Rh2In2Sn (space group P-3m1), +3% biaxial strain in the (0001) plane, other dimensions held
functional: HSEsol
calculated band gap: 0.00 eV

HfIrAs (space group F-43m), on the lattice of TiIrAs
functional: DFT-LDA
calculated band gap: 0.45 eV

lithium oxide (space group Fm-3m), +2.4% biaxial strain in the (110) plane
functional: HSE06 hybrid DFT
calculated band gap: 6.50 eV
experiment: unstrained Li2O (Fm-3m): band gap = 8.0 eV

Hf4CuZnN2 (space group P-6m2), on the lattice of Hf4AuZnN2
functional: DFT (PBEsol)
calculated band gap: 0.00 eV

RbSe (space group P-6m2)
functional: PBEsol0
calculated band gap: 2.38 eV

KNaPb2Br6 (space group R3), +1.6% uniaxial strain along [1-100]
functional: r2SCAN meta-GGA
calculated band gap: 3.16 eV

Bi6S2Se2Te5 (space group C2/m)
functional: rVV10
calculated band gap: 0.30 eV

CsTlInNbTe4 (space group I222)
functional: evGW0@PBEsol
remark: doubtful: the step to a band edge, which was taken from another method's bands, may not hold here
calculated band gap: 2.05 eV

Sc2Hf2O7 (space group C2/m)
functional: GW (G₀W₀@r²SCAN)
calculated band gap: 6.25 eV

NaGaS2 (space group P-3m1)
functional: TASK
calculated band gap: 2.58 eV

K4NiSb2S8 (space group P-1), on the lattice of K4NiP2S8
functional: HSE06 hybrid DFT
calculated band gap: 2.78 eV

Zn2Sn2As3Sb (space group C2), -1.6% biaxial strain in the (001) plane
functional: DFT (PBEsol)
calculated band gap: 0.00 eV

Ca2CdSi (space group Fm-3m)
functional: TM
calculated band gap: 0.00 eV

HfSSe (space group P3m1), at 1 GPa
functional: r²SCANh
calculated band gap: 1.13 eV

Cd3Y6Al2In (space group Immm)
functional: HSE06 hybrid DFT
calculated band gap: 0.00 eV

SrZnOTe (space group P63mc)
functional: HISS
calculated band gap: 3.25 eV